DFT results

Q: What does GGA-PBEsol give for cubic perovskite cesium cadmium fluoride?
A: The enthalpy of formation is -2.44 eV atom⁻¹.

Task: estimate the GGA-PBEsol result for tetragonal GeSc2Te4 (I-4m2).
Answer: V/N 28.0 Å3/atom

Task: estimate the GGA-PBEsol result for rhombohedral BiSbSe3 (R3m) (at 8 GPa).
Answer: V/N 23.1 Å3/atom

Q: What does PET-MAD-S 1.6 (machine-learned potential) give for trigonal BAl5N5As (P3m1) (remark: doubtful: it includes the strain energy of another functional's geometry)?
A: The enthalpy of formation is -1.04 eV atom⁻¹.

Q: What does PW91 give for B2 MgAg (+3% biaxial strain in the (001) plane)?
A: The electronic density of states near the Fermi level (within about 0.2 eV) is 0.293 states/eV per atom, the mean Fermi velocity ⟨vF⟩ is 12.48 10⁵ m/s, the E(ε) − E(0) is 7.508 meV per atom and the average in-plane stress (tensile positive) is 2.293 GPa.

Task: estimate the GGA-PBEsol result for tetragonal Hg2SSe (P-4m2) (+0.5% uniaxial strain along [001]).
Answer: E(ε) − E(0) 0.045 meV per atom and uniaxial stress (tension positive) 0.117 GPa

Task: estimate the GGA-PBEsol result for orthorhombic SnSi2Ge3 (Imm2) (+2.4% biaxial strain in the (001) plane, other dimensions held) (remark: without LO-TO splitting).
Answer: highest phonon wavenumber at q = 0 (without LO–TO splitting) 374 cm⁻¹

Q: What does GGA-PBEsol give for B1 praseodymium arsenide?
A: The electronic density of states near the Fermi level (within about 0.2 eV) is 3.694 states/eV per atom, the mean Fermi velocity ⟨vF⟩ is 0.377 10⁵ m/s, the spin polarization near EF is 97.26 % and the largest on-site spin moment is 1.845 μB.

Q: What does LDA give for B1 zinc oxide (-1% biaxial strain in the (001) plane) (remark: without LO-TO splitting)?
A: The highest phonon wavenumber at q = 0 (without LO–TO splitting) is 280 cm⁻¹.
Experimentally, ZnO (P63mc) has a highest zone-centre phonon of 552 cm⁻¹ (the silent B1 mode, at 10 K, by inelastic neutron scattering, on a single crystal).

Q: What does r²SCAN give for Zr2TiC3 (Immm)?
A: The electronic density of states near the Fermi level (within about 0.2 eV) is 0.133 states/eV per atom.

Task: estimate the GGA-PBE result for Au2GaAl3 (Pmmm) (at 3 GPa).
Answer: longest Al bond length in the first coordination shell 2.778 Å and ΔV/V -3.494 %

Task: estimate the GGA-PBEsol result for trigonal Cd2Zn2S3Se (P3m1).
Answer: theoretical smallest valence-to-conduction band gap at the same k-point 1.113 eV